Simulation summary

crystal; space group; case; theory; remark; result; experiment
trigonal YbMg2Sb2; P-3m1; -1.5% biaxial strain in the (0001) plane; PBEsol; -; "lattice constant a 4.555 Å; length of lattice vector c 7.482 Å; ρ 5.746 g/cm^3; average nearest-neighbour interatomic distance 2.883 Å; shortest Mg–neighbor distance in the first coordination shell 2.809 Å; longest Mg bond length in the first coordination shell 2.924 Å"; unstrained YbMg2Sb2 (P-3m1): a = 4.65, c = 7.54 Å (diffraction)
rhombohedral InAlO3; R3m; -; PBEsol; -; "elastic tensor component C33 324.1 GPa; elastic tensor component C44 105.2 GPa; ν (Hill average) 0.304; polycrystalline longitudinal sound velocity 7.389 km s⁻¹; aggregate shear-wave velocity V_S 3.918 km s⁻¹; Debye temperature from elastic wave velocities 587.5 K"; -
hexagonal BAs; P63/mmc; -1.5% biaxial strain in the (0001) plane; r²SCAN+rVV10; without LO-TO splitting; top zone-centre optical mode 889 1/cm; unstrained BAs (zinc blende, F-43m): highest zone-centre phonon 698 cm⁻¹ (single crystal, 294 K, Raman spectroscopy)
tetragonal MnAlSn; P4/nmm; -; SevenNet-l3i5 (machine-learned potential); -; lowest zone-center optical phonon frequency (negative if imaginary) 99.04 1/cm; -
tetragonal BaSrNb2O6; P4/mmm; -; MACE-MPA-0 (machine-learned potential); -; lowest zone-center optical phonon frequency (negative if imaginary) 40.33 1/cm; -
rock salt PbTe; Fm-3m; -; PBEsol+U; -; theoretical minimum direct band gap 0.748 eV; smallest direct gap 0.32 eV (rocksalt, 300 K, direct)
c-ZrO2; -; -; GW (G0W0@PBE); -; theoretical E_g 4.8 eV; band gap 5.8 eV (cubic fluorite, indirect)
hexagonal InTe; P63/mmc; on the lattice of InSe; MACE-MPA-0+D3(BJ) (machine-learned potential); -; lowest zone-center optical phonon frequency (negative if imaginary) 19.50 1/cm; -
orthorhombic VTiGe2; Cmmm; -; PBE; -; theoretical E_g 0.0 eV; -
CoCuInSb; Pmn21; +2.4% biaxial strain in the (001) plane; r2SCAN; -; N(E) within ~0.2 eV of E_F 0.600 states/eV per atom; -
Al4P3As; P-4m2; -; GFN1-xTB (tight binding); -; mean atomic volume 21 A^3/atom; -
zinc blende ZnS; -; -; LDA; doubtful: it includes the strain energy of another functional's geometry; relative energy E_rel (reference: P63/mmc structure) -278.8 meV/atom; -
tetragonal Al5Ga3N8; P-4; -3.6% biaxial strain in the (100) plane, other dimensions held; PBE+D3(BJ); -; theoretical E_g 3.3 eV; -
tetragonal Ag4Cl3Br; P4/mmm; -; PET-MAD-S 1.6 (machine-learned potential); -; formation energy -0.5 eV/atom; -
Hg2SSe; P-4m2; -; PBEsol; without LO-TO splitting; top zone-centre optical mode 227 1/cm; -
trigonal Al2GaNP2; P3m1; -; PBE; -; "lattice constant a 3.684 Å; length of lattice vector c 9.014 Å; ρ 3.130 g/cm^3; average nearest-neighbour interatomic distance 2.154 Å; shortest Ga–neighbor distance in the first coordination shell 2.202 Å; longest Ga bond length in the first coordination shell 2.361 Å"; -
cubic SrTiO3; Pm-3m; +2.4% uniaxial strain along [111], other dimensions held; WC; -; theoretical minimum direct band gap 2.111 eV; unstrained SrTiO3 (cubic perovskite, Pm-3m): smallest direct gap 3.75 eV (Γ-Γ)
orthorhombic SrCaTa2O6; Imm2; -2.4% biaxial strain in the (001) plane; r2SCAN; -; "N(E) within ~0.2 eV of E_F 0.275 states/eV per atom; E(ε) − E(0) 13.96 meV/atom; ⟨σ_∥⟩ (tension positive) -7.224 GPa"; -
trigonal Zn2SSe; P3m1; -; PET-OMat-S (machine-learned potential); -; mean atomic volume 22 A^3/atom; -
orthorhombic In3GaSe4; Cmmm; +3% uniaxial strain along [001]; MACE-MPA-0 (machine-learned potential); -; "E(ε) − E(0) 3.006 meV/atom; axial stress under uniaxial loading (tensile positive) 1.278 GPa"; -
rock salt AgF; Fm-3m; -1% biaxial strain in the (110) plane; AM05; -; mean atomic volume 15 A^3/atom; unstrained AgF (Fm-3m): volume 14.89 Å³/atom (diffraction)
cotunnite-type SrH2; Pnma; -; vdW-DF-C09; -; bulk modulus B_0 39 GPa; SrH2 (P63/mmc): bulk modulus 42.4 GPa (extrapolated to zero pressure from above about 7 GPa, at room temperature, by x-ray diffraction under compression, on a powder)
BaCaTi2O6; Fm-3m; +3% biaxial strain in the (110) plane; PBEsol; -; lowest zone-center optical phonon frequency (negative if imaginary) -242.6 1/cm; -
InGaSeTe; -; atomically thin sheet; PBEsol; -; "lattice constant a 4.026 Å; average nearest-neighbour interatomic distance 2.629 Å; thickness between the outermost atoms 5.159 Å"; -
orthorhombic NiCu3; Cmmm; -; EAM (force field); -; mean atomic volume 12 A^3/atom; -
trigonal Cu2PtNi; P3m1; -; PBE; -; "N(E) within ~0.2 eV of E_F 0.986 states/eV per atom; mean Fermi velocity ⟨v_F⟩ 3.202 10⁵ m/s; electron spin polarization in an energy window around E_F -53.49 %; maximum atom-resolved spin moment 0.490 μB; orientationally averaged unscreened plasma frequency 5.622 eV; intraband plasma energy for polarisation parallel to the basal plane 6.032 eV"; -
GaAlBi2; P3m1; -; r2SCAN; -; mean atomic volume 32 A^3/atom; -
monoclinic MgCd2HgTe4; Cm; -; MACE-MPA-0+D3(BJ) (machine-learned potential); -; "G_VRH 11.49 GPa; E_Hill 31.36 GPa; ν (Hill average) 0.365; polycrystalline longitudinal sound velocity 3.069 km s⁻¹; aggregate shear-wave velocity V_S 1.415 km s⁻¹; Debye temperature from elastic wave velocities 145.5 K"; -
Cs5NaSe3; P-62m; on the lattice of Rb5NaSe3; HSE06@PBE; -; theoretical minimum direct band gap 2.193 eV; -
hexagonal NbSnS2Se2; P-6m2; at 6 GPa; PBE; -; electronic density of states at the Fermi level N(E_F) 0.425 states/eV per atom; -
trigonal CdZnSSe; P3m1; -; PBE+D3(BJ); -; theoretical E_g 1.4 eV; Cd0.5Zn0.5S0.5Se0.5 (wurtzite, P63mc): band gap 2.43 eV (film, 300 K, optical transmission)
B2 CoSi; -; -; WC; doubtful; mean Fermi velocity ⟨v_F⟩ 2.499 10⁵ m/s; -